Simulation summary

crystal, space group, case, functional, remark, result, lab value
monoclinic ordered InSe₀.₅S₀.₅, "P2/m, no. 10", -, DD-RSH-CAM, -, calculated E_g 1.67 eV, -
tetragonal AuNb₇, "P4/mmm, no. 123", -, PET-OMAD-S (machine-learned potential), -, bulk modulus B_0 160 GPa, -
orthorhombic Pd₃Nb₂, "Immm, no. 71", -1.5% uniaxial strain along [010], PBEsol, -, lowest optical phonon frequency at Γ (imaginary shown as negative) 94.96 cm⁻¹, -
trigonal Zn₂AgAu₂Sr, "P3̄m1, no. 164", -, WC, -, formation energy per atom -0.40 eV per atom, -
Al4N3Sb, Cm, -, SOGGA11, -, mean density of states in a window of roughly ±0.2 eV centred on E_F 0.245 states/eV per atom, -
Mn3Co, P63/mmc, -, PBEsol, -, formation energy per atom -0.10 eV per atom, -
tetragonal Ru₂YSb₂, "I4/mmm, no. 139", -, r²SCAN, -, lowest optical phonon frequency at Γ (imaginary shown as negative) 76.53 cm⁻¹, -
KLaO2, P63/mmc, -, r²SCAN+D3(BJ)-ATM, -, ε(0) 16.9, -
CuSiPS, R3m, -, PBEsol, without LO-TO splitting, top zone-centre optical mode 562 cm⁻¹, -
monoclinic ordered In₀.₄Al₀.₆As₀.₈Sb₀.₂, "Cm, no. 8", -, SOGGA, -, formation energy per atom -0.21 eV per atom, -
Ti2NbAu, Fm-3m, -, r²SCAN, -, electron mean free path (EMFP) at room temperature 9.435 nm, -
hexagonal ordered TiCuIn₀.₅Ga₀.₅, "P6̄m2, no. 187", -, optB88-vdW, -, mean density of states in a window of roughly ±0.2 eV centred on E_F 0.941 states/eV per atom, -
beta-molybdenum monoboride, -, -0.5% biaxial strain in the (010) plane, LAK, -, cell volume per atom 10.5 Å^3/atom, unstrained MoB (I41/amd): volume = 10.23 Å³/atom (diffraction)
monoclinic RbH₂PO₃S, "Cm, no. 8", -, MACE-MPA-0 (machine-learned potential), -, formation energy per atom -1.65 eV per atom, -
monoclinic ordered Y₂Hf₀.₅Zr₀.₅N₃, "C2/m, no. 12", -3.6% biaxial strain in the (001) plane, r²SCAN+SOC, -, cell volume per atom 12.8 Å^3/atom, -
tetragonal Al₂ScN₃, "I4̄m2, no. 119", +2% uniaxial strain along [001], PBEsol, -, E(ε) − E(0) 1.992 meV atom⁻¹; longitudinal stress in uniaxial tension (+) or compression (−) 2.885 GPa, -
Ba2Sc2P2O, I4/mmm, -, LDA, doubtful: it includes the strain energy of another functional's geometry, formation energy per atom -1.85 eV per atom, -
Pt3Si, Pm-3m, -, HSE06, -, calculated E_g 0.00 eV, -
orthorhombic Ta₃B₄, "Immm, no. 71", -, r²SCAN-L, -, cell volume per atom 10.4 Å^3/atom, volume = 10.30 Å³/atom (diffraction)
rhombohedral ordered Si₀.₂Ge₀.₈, "R3m, no. 160", -, PBEsol, without LO-TO splitting, top zone-centre optical mode 395 cm⁻¹, -
monoclinic WMgS₄, "C2/c, no. 15", -, r²SCAN, doubtful: it includes the strain energy of another functional's geometry, formation energy per atom -0.80 eV per atom, -
cubic GaPt₆Sb, "Fm3̄m, no. 225", -, PBEsol, -, bulk modulus B_0 234 GPa, -
tetragonal Cu₇Ir, "P4/mmm, no. 123", -, r²SCAN, -, unit-cell parameter a 3.632 Å; lattice parameter c 7.192 Å; density 11.15 g/cm³; average nearest-neighbor distance 2.532 Å, -
trigonal PtSi₄C₄Sn, "P3m1, no. 156", -, r²SCAN, -, cell volume per atom 12.7 Å^3/atom, -